Computed values

At the GW (G₀W₀@PBE) level, trigonal HgS (P3221) (keeping the HgSe lattice) shows a calculated bandgap energy of 3.24 eV. Experiment gives unstrained HgS (red HgS, P3121) a band gap of 2.1 eV.
According to GGA-PBE, CuPt-ordered Ga0.5Al0.5As (R3m) (uniaxial strain ε = -1.5% along [0001]) has an average Poisson strain of 0.298 %.
According to GGA-PBE, orthorhombic TiMo (Cmmm) (biaxial ε∥ = +0.5%, (001) plane) has a density of states within about 0.2 eV of the Fermi energy of 1.189 states/eV per atom, a Fermi velocity averaged over the Fermi surface of 4.445 10⁵ m/s, a strain energy of 0.409 meV atom⁻¹ and a mean in-plane stress σ∥ (positive = tensile) of 1.227 GPa.
At the GGA-PBE level, monoclinic LaLuTa2O8 (C2) (remark: doubtful: it includes the strain energy of another functional's geometry) shows a ΔHf of -3.24 eV atom⁻¹.
At the r²SCAN level, La3NbO7 (Cmcm) (-1.2% biaxial strain in the (001) plane) shows a maximum first-shell bond length around niobium of 2.018 Å and a perpendicular strain ε⊥ along the (001) normal of 0.846 %.
At the Stillinger-Weber (force field) level, rhombohedral ordered HgSe0.5Te0.5 (R3m) (biaxial ε∥ = +1%, (10-10) plane) shows a strain energy of 1.314 meV atom⁻¹ and a mean in-plane stress σ∥ (positive = tensile) of 0.680 GPa.
According to GGA-PBEsol, orthorhombic ordered Sn0.5Si0.5O2 (Pnc2) (remark: doubtful: it includes the strain energy of another functional's geometry) has a ΔHf of -2.10 eV atom⁻¹.
At the GGA-PBEsol level, Ga5NP3As (Imm2) shows a polycrystalline longitudinal sound velocity of 5.886 km s⁻¹, a speed of sound (shear waves, polycrystal) of 3.374 km s⁻¹ and a Debye temperature from elastic constants of 421.8 K.
At the PBE+U level, orthorhombic EuSmCuS3 (Pnma) shows a cell parameter a of 10.52 Å, a length of lattice vector b of 3.975 Å and a unit-cell parameter c of 12.96 Å. In the lab, it shows a = 10.42, b = 3.97, c = 12.802 Å (X-ray powder diffraction, on the paper's own axes).
At the DFT-LDA level, orthorhombic Mg3PAs (Pmm2) shows a ΔHf of -0.56 eV atom⁻¹.
At the GGA-PBEsol level, cubic TiP (Fm-3m) shows a ρ of 4.373 g cm⁻³, an average nearest-neighbor distance ⟨dNN⟩ of 2.465 Å, a cell parameter a of 4.929 Å and an avg. NN distance at the P site (6 neighbors) of 2.465 Å. In experiments on TiP (phase not stated), the density is 4.08 g/cm³ (hexagonal).
At the GGA-PBEsol level, monoclinic PbPdCo2O4 (P2/m) (uniaxial strain ε = +1.5% along [010]) (remark: doubtful) shows a density of states within about 0.2 eV of the Fermi energy of 0.308 states/eV per atom.
According to GGA-PBEsol, α-Ti (P63/mmc) has a minimum optical phonon frequency ω_min at the Γ point (imaginary modes negative) of 128.1 cm^-1.
According to r²SCAN, tetragonal W4CrN5 (I4/m) (at a pressure of 3 GPa) (remark: doubtful) has a spin polarization ratio near the Fermi energy of 29.29 %.
At the MACE-MPA-0+D3(BJ) (machine-learned potential) level, Zn6S3SeTe2 (P3m1) (-0.8% biaxial strain in the (0001) plane) shows a strain energy of 1.025 meV atom⁻¹ and a mean in-plane stress σ∥ (positive = tensile) of -0.913 GPa.
At the SevenNet-l3i5 (machine-learned potential) level, tetragonal HfGeO4 (P-4m2) (keeping the HfSnO4 lattice) shows a minimum optical phonon frequency ω_min at the Γ point (imaginary modes negative) of -70.52 cm^-1.